DFT results

formula; symmetry; case; functional; remark; result; measured
Hf2N2Po; Immm; -; r²SCAN; -; theoretical Eg 0.4 eV; -
Na2Sr4(O2)5; C2/c; -; HSE06; -; theoretical Eg 4.7 eV; -
MgTiPd2; Fm-3m; -; r²SCAN; -; average energy of a set of vacancies 1.25 eV; -
InPO3; P21; -; vdW-DF3-opt2; -; ΔEf -1.9 eV/atom; -
ZrAuIn; F-43m; -; LDA; -; mean atomic volume 22 A^3/atom; -
Fe2Au; P4/nmm; -; r²SCAN; -; net spin moment 1.9 μB/atom; -
YPt2Al; P63/mmc; -; r²SCAN; -; ΔEf -1.3 eV/atom; -
Ca3Cu2Al2O5S2; I4/mmm; (101) facet; r²SCAN; -; surface formation energy 1.2 J/m²; -
RuOsSi2; P21; -; r²SCAN; -; "D_calc 10.90 g/cm3; energy relative to the most stable decomposition products -4 meV atom⁻¹; cohesive energy per atom 6.46 eV/atom"; -
Pb2HfO4; R-3m; (11-26) facet; r2SCAN+U; perhaps lowered by a distortion; surface formation energy 0.1 J/m²; -
M'-LuTaO4; P2/c; -; G0W0 from r2SCAN; -; "minimum over k of Ec(k) − Ev(k) in r2SCAN-based G0W0 6.71 eV; minimum direct gap minus fundamental gap from G0W0 on top of r2SCAN 0.35 eV"; -
TbCoGe2; Cmcm; (110) facet, NSP calculation; r²SCAN; -; surface formation energy 1.3 J/m²; -
Be2GeSi7O18; P1; -; HSEsol; -; mean atomic volume 12 A^3/atom; -
MgInO(PO4); Pnnm; -; r2SCAN+rVV10; -; "modulus of rigidity (G) 46 GPa; Young's modulus E 116 GPa"; -
CdInO(BO3); Pnma; -; HSE06; -; theoretical Eg 3.5 eV; -
MgCl2·2H2O; C2/m; -; r2SCAN+rVV10; -; mean atomic volume 12 A^3/atom; volume = 12.65 Å³/atom (298 K, diffraction)
BaGa2Te4; P422; -; r2SCAN+rVV10; -; ΔEf -0.9 eV/atom; -
NbPtIn; F-43m; -; HSE06; -; "theoretical minimum vertical gap between the valence and conduction bands 1.02 eV; theoretical Eg^SOC 0.94 eV"; -
Ti7Sn16TeO48; Cmmm; -; HSE06; -; theoretical Eg 1.9 eV; -
VIr3; P63/mmc; -; r²SCAN; -; mean atomic volume 14 A^3/atom; VIr3 (Pm-3m): volume = 13.85 Å³/atom (diffraction)
CrV2O4; P1; -; r²SCAN; -; mean atomic volume 10 A^3/atom; -
Ti2InN; P63/mmc; (10-10) surface; RPBE; -; DFT-RPBE adsorption energy E_ads of H -0.38 eV; -
NaBiTeSe; R3m; (11-20) facet; r2SCAN+rVV10; -; surface formation energy 0.6 J/m²; -
CuSc2GaO5; P-6m2; -; HSE06; -; theoretical Eg 3.2 eV; -
Zr15Ag2Hg2Sb; R-3c; (01-15) facet; r2SCAN+rVV10; -; surface formation energy 2.0 J/m²; -
GaAl2GeSiAs3; R3m; -; r²SCAN; -; "modulus of rigidity (G) 49 GPa; Young's modulus E 122 GPa"; -
BaLuGaO2S2; Pnma; -; r2SCAN+rVV10; -; theoretical minimum vertical gap between the valence and conduction bands 3.58 eV; -
Sc4V7C9; Cm; -; r²SCAN; -; mean atomic volume 11 A^3/atom; -
RbAgZrSeS2; P21/m; -; r²SCAN; -; mean atomic volume 26 A^3/atom; -
BaSrZrO4; Pnma; -; HSE06; -; ΔEf -3.2 eV/atom; -
KBa5BiZn3Ge5O21; P21; -; r²SCAN; -; "D_calc 5.08 g/cm3; energy relative to the most stable decomposition products 35 meV atom⁻¹"; -
La2Si3; Imm2; -; r²SCAN; -; ΔEf -0.7 eV/atom; -